According to PET-OMAD-S (machine-learned potential), tetragonal ScRhCuSi2 (I-4m2) has a volume of 14.7 Å3/atom. According to r2SCAN meta-GGA, the (110) surface of Ag4Al (I4/m) (4.5 Å film) has a WF of 3.93 eV. At the r2SCAN meta-GGA level, monoclinic CuSbS2 (copper antimony disulfide) (C2/c) (remark: doubtful: it relaxed to a cell whose proportions differ from the given one's by over 8%) shows a ΔH_f of -0.20 eV/atom. Experimentally, CuSbS2 (Pnma) has a formation enthalpy of -127 kJ/mol (at 298 K, by electromotive force measurements). At the vdW-DF level, BaSr2Ca3 (P4/mmm) shows a DOS near E_F (about ±0.4 eV) of 1.326 states/eV per atom. At the HSE06 hybrid DFT level, the neutral lithium self-interstitial in trigonal LiAcSbH (P3m1) (32-atom supercell) shows a computed largest E_g near the Fermi energy of 1.731 eV and a computed occupied-unoccupied gap of 0.000 eV. At the GGA-PBEsol level, the vacancy-ordered double perovskite cesium tellurium bromide(111) surface (film 18.8 angstroms in thickness) shows an electron affinity (EA) of 3.94 eV. At the r2SCAN meta-GGA level, a nitrogen atom occupying an oxygen lattice site in tetragonal CuSO4 (copper sulfate) (P-42c) (substitution level 1/16) (remark: doubtful: the cells may differ in a second way, such as a distortion that only some of them made, so their differences needn't come from the stated change) shows a DOS near E_F (about ±0.4 eV) of 0.051 states/eV per atom and a spin polarisation of the electronic states near the Fermi level of -45.72 %. At the GGA-PBEsol level, the trigonal InAlNSb(11-20) surface (P3m1) (film 5.8 angstroms in thickness) shows a WF of 4.69 eV. At the r2SCAN meta-GGA level, the orthorhombic V4NiGa(010) surface (Cmmm) (film 18.6 angstroms in thickness) shows a γ_surf of 3.51 J/m^2. According to vdW-DF-C09, ZnSnPSb (Cc) (remark: doubtful: it includes the strain energy of another functional's geometry) has a ΔH_f of -0.01 eV/atom. At the DD-r2SCANH level, monoclinic Rb3KZn2Ge2 (Pm) shows a computed largest E_g near the Fermi energy of 1.214 eV and a computed occupied-unoccupied gap of 1.214 eV. At the PET-MAD-S 1.6 (machine-learned potential) level, orthorhombic Mo4AlSi3Ge4 (Imm2) shows a B_0 of 173 GPa. According to r2SCAN+D3(BJ), rhombohedral LaHCl2 (R3m) (remark: doubtful) has an orientationally averaged effective hole mass (harmonic average) of 2.036 mₑ. At the GGA-PBEsol level, a neutral rhodium vacancy (site 1 of 3) in tetragonal MgY4Rh5 (P4/mmm) (40-atom supercell, referenced to the pure elements) shows a ΔE_f of 1.68 eV. At the rVV10 level, a sulfur atom occupying an oxygen lattice site in triclinic WTlOBr4 (P-1) (substitution level 1/4) shows a DOS near E_F (about ±0.4 eV) of 0.541 states/eV per atom. According to GGA-PBEsol, V substituting for Ta in a sheet of TaTe2 (1 in 12) has a ΔE_sub of 0.04 eV. According to TASK, a silver atom occupying a platinum lattice site in hexagonal MnPtGe (P-6m2) (substitution level 1/12) has a DOS near E_F (about ±0.4 eV) of 0.337 states/eV per atom, a spin polarisation of the electronic states near the Fermi level of -5.53 % and a largest on-site spin moment of 4.236 μ_B. At the HSE06+D3(BJ) level, an isolated sheet of hexagonal ZrSeTe (P6_3mc) (1-layer slab) shows a computed E_g of 0.37 eV. At the HSE06+D3 level, an isolated sheet of monoclinic Ge2PtS2Te2 (C2/m) (1-layer slab) shows an electron affinity (EA) of 4.69 eV. At the DFT-LDA level, tetragonal Sc2FeAg (P4/mmm) shows a B_0 of 114 GPa. According to PBEsol+DMFT, MnRhNiGa (F-43m) has a largest long-lived d-shell local moment in the paramagnetic state of 3.735 μ_B and a largest instantaneous d-shell magnetic moment of 3.866 μ_B. According to AM05, the (100) surface of Cs2SnBrI3 (Immm) (5.8 Å film) has a computed minimum vertical band gap of 1.781 eV. At the HSE06 hybrid DFT level, an yttrium atom occupying a platinum lattice site in L10 CoPt (P4/mmm) (substitution level 1/16) shows a DOS near E_F (about ±0.4 eV) of 0.322 states/eV per atom, a spin polarisation of the electronic states near the Fermi level of -38.01 %, a total spin moment per cell of 41.09 μ_B and a largest on-site spin moment of 2.454 μ_B. According to HSE06 hybrid DFT, monoclinic Ta3V2C5 (C2/m) has a DOS near E_F (about ±0.4 eV) of 0.233 states/eV per atom. At the HSE06 hybrid DFT level, rhombohedral PrC3O6H3 (R3m) shows a computed occupied-unoccupied gap of 5.085 eV and a largest on-site spin moment of 1.896 μ_B. At the rVV10 level, hexagonal VSe2 (vanadium diselenide) (P-6m2) shows a DOS near E_F (about ±0.4 eV) of 0.444 states/eV per atom, a spin polarisation of the electronic states near the Fermi level of -36.93 % and a largest on-site spin moment of 0.939 μ_B. According to PET-OMat-S (machine-learned potential), tetragonal Nb4NiPt3Si8 (I-42m) has an aggregate shear-wave velocity V_S of 2.976 km s⁻¹ and a θ_D from the mean sound velocity of 399.3 K. At the GGA-PBEsol level, a (100)-oriented film of Sr2IrO3 (~7 Å thick, indexed on the ordered crystal's axes, outermost Ir replaced by Co) (remark: doubtful) shows a WF of 2.64 eV. At the PBEsol+SOC level, Y substituting for U in UCu2Ge2 (I4/mmm) (1 in 5) shows a DOS near E_F (about ±0.4 eV) of 1.051 states/eV per atom, a total spin moment per cell of 8.594 μ_B, a largest on-site spin moment of 1.890 μ_B and a largest magnitude of the atomic orbital moment μ_L of 2.592 μ_B. At the r2SCAN meta-GGA level, a neutral molybdenum vacancy (next to 2 Ag, 1 Al, 10 Mo and 1 Pt) in monoclinic Mo12PtAg2Al (P2/m) (32-atom supercell, referenced to the pure elements) shows a ΔE_f of 2.62 eV. At the GGA-PBEsol level, a neutral barium vacancy (site 1 of 2) in monoclinic Ba3TaSn2O9 (P2/m) (30-atom supercell, referenced to the pure elements) shows a ΔE_f of 3.61 eV. According to N12, a phosphorus atom occupying a selenium lattice site (next to 1 Ca and 3 Mo) in Chevrel phase CaMo6Se8 (substitution level 1/16) has a ΔE_sub of 1.07 eV.